Computed values

When Hg4STe3 (Amm2) is calculated with Stillinger-Weber (force field), the bulk modulus K is 47 GPa.

We ran DFT (PBEsol) on K2NaNbSe4 (I-42m) and found that its bulk modulus K is 18 GPa.

When Nb2FeMn (Fm-3m) is calculated with hybrid DFT (HSE06) (remark: doubtful), the bulk modulus K is 121 GPa.

We ran DFT (PBEsol) on ZrVCr4 (F-43m) and found that its bulk modulus K is 217 GPa.

When zinc-blende MgO is calculated with AFQMC, the bulk modulus K is 132 GPa. In the lab, MgO (Fm-3m) shows a bulk modulus of 163.1 GPa (experimental value quoted from Sinogeikin and Bass).

We ran SevenNet-l3i5+D3(BJ) (machine-learned potential) on Be4SO3 (P-43m) and found that its bulk modulus K is 152 GPa.

We ran PET-OMat-S (machine-learned potential) on BaC2Co2 (I4/mmm) and found that its bulk modulus K is 117 GPa.

We ran DFT (PBEsol) on BaLa2Se5Zn (I4/mcm) and found that its bulk modulus K is 54 GPa.

We ran DFT (PBEsol) on AgS2Sc (P3m1) and found that its bulk modulus K is 80 GPa.

We ran hybrid DFT (HSE06) on HfInMg2 (P4/mmm) and found that its bulk modulus K is 72 GPa.

We ran DFT (PBEsol) on Al3La3PdSi2 (P-62m) and found that its bulk modulus K is 82 GPa.

When AgGa5S4Se4 (P-42m) is calculated with DFT (PBEsol), the bulk modulus K is 41 GPa.

When Co2In2Sr (I4/mmm) is calculated with hybrid DFT (HSE06) (remark: doubtful: the cell is unstable against strain in DFT), the bulk modulus K is 66 GPa.

We ran MACE-MPA-0 (machine-learned potential) on Al7As2InN5P (Pm) and found that its bulk modulus K is 124 GPa.

We ran PET-MAD-S 1.6 (machine-learned potential) on Br5IInLaNa2 (P1) and found that its bulk modulus K is 15 GPa.

We ran MACE-MPA-0 (machine-learned potential) on Cl4Na2O2Ru (I4/mmm) and found that its bulk modulus K is 20 GPa.

When Ba2MgO6Sb (Fm-3m) is calculated with vdW-DF2, the bulk modulus K is 104 GPa.

We ran DFT (PBEsol) on Ru4Ti (I4/m) and found that its bulk modulus K is 277 GPa.

We ran PET-OMAD-S (machine-learned potential) on YTi3B8 (P6/mmm) and found that its bulk modulus K is 230 GPa.

We ran DFT (PBEsol) on CuV3 (Pm-3n) and found that its bulk modulus K is 199 GPa.

When C3OZr4 (Cmmm) is calculated with PET-OMAD-S (machine-learned potential), the bulk modulus K is 208 GPa.

When EuSeSnTe (R-3m) is calculated with DFT (r2SCAN), the bulk modulus K is 44 GPa.

When Cl4SSe3Y4 (Fmm2) is calculated with rVV10, the bulk modulus K is 31 GPa.

We ran PET-OMat-S (machine-learned potential) on Al4MoNbRh2 (P-4m2) and found that its bulk modulus K is 155 GPa.

When Ta2W3Ni (R-3m) is calculated with MACE-MPA-0 (machine-learned potential), the bulk modulus K is 278 GPa.

We ran MACE-MPA-0 (machine-learned potential) on La2MgZn (P4/mmm) and found that its bulk modulus K is 39 GPa.

When AsLa2Te (R3m) is calculated with SevenNet-0 (machine-learned potential), the bulk modulus K is 50 GPa.

When half-Heusler HfIrSb (F-43m) is calculated with DFT (PBEsol), the bulk modulus K is 169 GPa.

When RhRu3 (Pm-3m) is calculated with DFT (PBEsol), the bulk modulus K is 335 GPa.

When F6LuNa3 (R3) is calculated with PET-MAD-S 1.6+D3(BJ) (machine-learned potential), the bulk modulus K is 52 GPa.

We ran PET-OMAD-S (machine-learned potential) on InTa3 (P4/mmm) and found that its bulk modulus K is 160 GPa.

When MgPb4S5 (Immm) is calculated with DFT (PBEsol), the bulk modulus K is 61 GPa.